SiO2 in P6222, pressure: 6 GPa; hybrid DFT (HSE06); calculated minimum direct band gap 7.574 eV [measured: SiO2 (P42/mnm) at ambient pressure: optical gap = 8.75 eV (single crystal, 290 K, optical absorption threshold)]
NiGe in Pm-3m; DFT-LDA; mean atomic volume 12.1 Å³ per atom [measured: NiGe (Pnma): volume = 13.40 Å³/atom (diffraction)]
ordered Cd0.2Hg0.8S in R3m; DFT (PBEsol); mean atomic volume 25.4 Å³ per atom
ordered In0.5Ga0.5P0.5As0.5 in Cm; DFT (PBEsol); mean atomic volume 23.9 Å³ per atom
Ru3Rh in Pm-3m, +1% biaxial strain in the (110) plane; DFT (PBE); lowest q = 0 optical phonon frequency ν_opt (minus sign if imaginary) 97.11 1/cm
fcc Cu; DFT (r2SCAN); mean atomic volume 11.5 Å³ per atom [measured: volume = 11.50 Å³/atom (diffraction)]
AgCuS2 in P21/c, (001) in-plane biaxial strain of +2.4%; DFT-LDA; DOS near EF (about ±0.2 eV) 0.391 states/eV per atom
Na2BiVO6 in R3, cell parameters taken from Na2BiNbO6; DFT (PBE); CBM effective mass 1.40 m_0
AgLaNb2O7 in I-4m2; DFT (PBEsol); mean atomic volume 14.4 Å³ per atom [measured: AgLaNb2O7 (I41/acd): volume = 14.63 Å³/atom (diffraction)]
Pb2WO5 in Pnma; revTPSS; CBM effective mass 0.75 m_0
TlGa3AlN5 in R3m; BLYP+D3(BJ); calculated Eg 0.00 eV
Cs2ZnSeSO6 in R-3m, biaxially strained by +1% in the (0001) plane, cell otherwise fixed; DFT (PBEsol); strain-induced change in total energy 1.317 meV per atom; average in-plane stress (tensile positive) 1.547 GPa
Hf2PdPtGeSi in Pmm2; DFT (PBEsol); calculated minimum direct band gap 0.974 eV
akimotoite (MgSiO3) in R-3, +2% [0001] uniaxial strain, lateral dimensions fixed; PET-OMat-S (machine-learned potential); lowest q = 0 optical phonon frequency ν_opt (minus sign if imaginary) 248.5 1/cm
InBP2 in P-4m2, +3% biaxial strain in the (001) plane; PBE+D4; lowest q = 0 optical phonon frequency ν_opt (minus sign if imaginary) 114.5 1/cm
NaCrO2 in C2/m, [001] axis strained uniaxially by +1.5%; DFT (PBEsol); longest Cr–neighbour distance in the first coordination sphere 2.006 Å; mean transverse normal strain -0.348 %
RbMg2AsS in I-4m2, on the lattice of RbCd2AsS; PBE+D3(BJ)+U; calculated minimum direct band gap 1.102 eV
antiperovskite Sc3AlC in Pm-3m; DFT (PBE); K0 101 GPa
Ba2BiTaO6 in C2/m; MACE-MPA-0 (machine-learned potential); ΔE (vs. R-3 phase) -0.16 meV per atom
rock-salt HfN; DFT (r2SCAN); K0 292 GPa [measured: bulk modulus = 260 GPa]
SbB2N3 in P63/mcm; r2SCAN+rVV10; hole effective mass mh* harmonically averaged over directions 1.304 m_0
NaNbO3 in R3m, -0.8% uniaxial strain along [0001]; DFT (PBEsol); CBM effective mass 0.77 m_0
ordered GaP0.5As0.5 in Cmm2, [100] axis strained uniaxially by -3%; DFT-LDA (remark: doubtful); CBM effective mass 0.16 m_0
ordered Sc0.4In0.2Al0.2Ga0.2N in Cm, (001) in-plane biaxial strain of +3%; hybrid DFT (HSE06); calculated Eg 2.91 eV
ordered Hf0.5Ti0.5N in P4/mmm, pressure: 2.5 GPa; DFT (PBEsol); (V − V0)/V0 -0.843 %
Sc2Mo4Al3C3 in Cmcm, (001) in-plane biaxial strain of -1.6%; DFT (PBE); mean atomic volume 14.0 Å³ per atom
AlAg in C2/m; PET-MAD-S 1.6 (machine-learned potential); mean atomic volume 16.4 Å³ per atom [measured: AlAg (R-3m): volume = 17.18 Å³/atom (diffraction)]
Rb2NiO2 in I4/mmm; WC; largest single-site spin moment (m_max) 1.249 μ_B
LuAgS2 in I41/amd, +1.6% biaxial strain in the (100) plane, other dimensions held; DFT (PBEsol); hole effective mass mh* harmonically averaged over directions 0.491 m_0; strain-induced change in total energy 4.942 meV per atom; average in-plane stress (tensile positive) 2.342 GPa
RuPdZnPb in P4mm, (001) in-plane biaxial strain of +0.8%; PET-MAD-S 1.6 (machine-learned potential) (remark: without LO-TO splitting); top zone-centre optical mode 185 1/cm
Sr2SnRuO6 in I4/m; DFT (PBE); mean atomic volume 13.2 Å³ per atom
CaAl2ZrO6 in P4/mmm; SCAN; hole effective mass mh* harmonically averaged over directions 0.790 m_0